Calculated properties

Crystal; Space group; lab value; Theory; B_R (300 K, PBEsol) [GPa]
ScAuGe; P63mc; -; PBEsol, Reuss's bound at 300 K; 105.6
A15 V3Ge; No. 223; bulk modulus 170 GPa (300 K); PBEsol, Reuss's bound at 300 K; 194.8